First-principles data

thorium scandium arsenide ThScAs2 in P4/mmm; rev-vdW-DF2; volume 24.5 Å³/atom
ordered Sn0.75Si0.25 in Fmm2; r2SCAN meta-GGA; volume 32.9 Å³/atom
epsilon-indium monoselenide in P-6m2; PET-OMAD-S+D3(BJ) (machine-learned potential); volume 27.3 Å³/atom
Ge2BiSbTe5 in Cm; DFT (PBEsol); volume 30.4 Å³/atom
ordered Al0.25Ga0.75As0.75P0.25 in R3m; DFT (PBE); volume 23.2 Å³/atom
bismuth(III) sulfide (Bi2S3) in R-3m; PBE+D3(BJ); volume 25.4 Å³/atom [experimental value: Bi2S3 (Pnma): volume = 25.35 Å³/atom (diffraction)]
rubidium auride (RbAu) in Pm-3m; DFT (PBE); volume 37.0 Å³/atom [experimental value: volume = 34.41 Å³/atom (293 K, diffraction)]
AlB2P2Sb in P3m1; DFT (PBE); volume 17.0 Å³/atom
Zn10S6Te3Se in P1; Stillinger-Weber (force field); volume 22.8 Å³/atom
rock-salt NaBr in Fm-3m; SevenNet-l3i5 (machine-learned potential); volume 27.5 Å³/atom [experimental value: volume = 26.65 Å³/atom (305 K, diffraction)]
ordered Ga0.5Al0.5P0.5Sb0.5 in R3m; PET-MAD-S 1.6+D3(BJ) (machine-learned potential); volume 24.1 Å³/atom
ordered In0.2Ga0.4Al0.4Sb0.4As0.6 in Cm; DFT (PBE); volume 27.2 Å³/atom
ordered Zr0.5Ti0.5Re2 in P63mc; PET-OMat-S (machine-learned potential); volume 17.0 Å³/atom
GaInNAs in P3m1; SevenNet-0 (machine-learned potential); volume 19.8 Å³/atom
cristobalite-like germanium diselenide in I-42d; PET-OMat-S (machine-learned potential); volume 30.0 Å³/atom
EuS in Fm-3m; MACE-MPA-0 (machine-learned potential); volume 25.1 Å³/atom [experimental value: volume = 26.58 Å³/atom (diffraction)]